Calculated properties

| Compound | Space group | System | Functional | Remark | Result | measured |
|---|---|---|---|---|---|---|
| Cd3HgAs8 | C222 | - | PBEsol | - | volume per atom 24.8 Å³ per atom | - |
| W2S3Te | C2/m | sheet, 2 layers | rVV10 | doubtful | electron band mass 0.47 m0 | - |
| monoclinic Ga3Al3N5P | Cm | - | r²SCAN | - | unit cell dimension a 12.13 Å; b lattice parameter 3.258 Å; c-axis lattice parameter 7.711 Å | - |
| trigonal BaLaNi2As2 | P-3m1 | antimony at the arsenic position, 1 out of 8 | HSE06 | - | N(E) within ~0.4 eV of EF 0.304 states/eV per atom | - |
| tetragonal TiTa2Mo5 | I4/mmm | neutral titanium on the molybdenum site (next to 8 Mo), 32 atoms per supercell | PBEsol | - | N(E) within ~0.4 eV of EF 0.872 states/eV per atom | - |
| BaPbHgO2Br2 | Cm | (010) surface, 10.3 Å film | HSE06 | - | theoretical direct band gap 3.908 eV | - |
| orthorhombic Sc2O2ClBr | Pmm2 | - | r²SCAN+D3(BJ) | - | volume per atom 19.3 Å³ per atom | - |
| tetragonal Cu8Sn | I4/mmm | (0 0 1) facet, 5.6 Å slab | PBEsol | - | surface formation energy 1.53 J/m^2 | - |
| In4SnTe5 | I4/mmm | (100) surface, 8.8 Å film | HSE06 | - | vacuum work function 4.49 eV | - |
| orthorhombic vanadium oxymonochloride (VOCl) | Pmmn | - | HSE06 | - | highest spin moment of any atom 1.879 μB | ordered moment 1.3 μB (for V, 2 K, neutron powder diffraction) |
| Ta2WTe4S2 | Cm | - | rev-vdW-DF2 | doubtful: the cell and its end members may not have kept one structure | Ta2WTe6–Ta2WS6 mixing energy (C2/m endmembers as reference) 11.71 meV/atom | - |
| orthorhombic Ag2SnSe3 | Fdd2 | - | PBEsol | - | unit cell dimension a 8.490 Å; b lattice parameter 25.67 Å; c-axis lattice parameter 11.81 Å; theoretical density 5.899 g/cm³; average nearest-neighbor distance 2.561 Å; closest atom–atom distance 2.532 Å | Ag2SnSe3 (cubic): density 7.05 g/cm³ (synthesized at 6.5 GPa and 1000 C, X-ray density) |
| monoclinic GaAl3N3P | Cm | neutral gallium monovacancy (next to 4 N), 32-atom supercell, referenced to the pure elements | PBEsol | - | E_f 5.65 eV | - |
| tetragonal In5NP4 | I-4 | neutral indium on the phosphorus site, 30 atoms per supercell | HSE06 | - | theoretical largest energy gap near the Fermi level 0.312 eV; theoretical E_LUMO − E_HOMO 0.299 eV | - |
| stannous selenide (SnSe) | - | antimony at the tin position in a sheet, 1 out of 18 | N12-SX | doubtful | net spin magnetic moment per cell 1 μB; highest spin moment of any atom 0.240 μB | - |
| tetragonal Hf2Cu2Ga | P4/mbm | neutral copper self-interstitial, 30-atom supercell, referenced to the pure elements | PBEsol | - | E_f 0.69 eV | - |
| trigonal Ba3ScZr2O9 | P-3m1 | strontium at the barium position (site 2 of 2), 1 out of 6 | HISS | - | N(E) within ~0.4 eV of EF 0.450 states/eV per atom | - |
| tetragonal Sc2TiGa9 | P4/mmm | neutral gallium monovacancy (site 2 of 4), 24-atom supercell, referenced to the pure elements | PET-OMat-S (machine-learned potential) | - | E_f 0.80 eV | - |
| rhombohedral Hf4Cr3C2N5 | R3m | sulfur at the nitrogen position (site 1 of 5), 6.67% S doping | r²SCAN | - | unit cell dimension a 3.180 Å; c-axis lattice parameter 53.11 Å; average distance from the dopant site to its 6 nearest neighbors 2.414 Å; relative change in volume per atom 2.886 % | - |
| orthorhombic plumbous oxide (PbO) | Pnma | 2D sheet, 2 ML | vdW-DF | doubtful | orientationally averaged effective hole mass (harmonic average) 0.593 m0 | - |
| monoclinic CaIrNi | C2/m | neutral calcium monovacancy, 36 atoms per supercell | r²SCAN | - | average displacement of first-nearest-neighbor atoms away from the defect site -0.036 Å; largest displacement of a host atom 0.363 Å | - |
| trigonal Pt2PdSe6 | P-31m | 2D sheet, 2 ML | MS0 | - | CBM depth below vacuum 4.69 eV | - |
| monoclinic Pd4BiSe | C2/m | silver at the palladium position (next to 1 Bi, 7 Pd and 3 Se), 1 out of 16 | PBEsol | - | energy of substitution 0.47 eV | - |
| GaAl2PSb2 | Imm2 | (100) surface, 4.2 Å film | GW (G₀W₀@r²SCAN) | - | theoretical band gap 3.01 eV | - |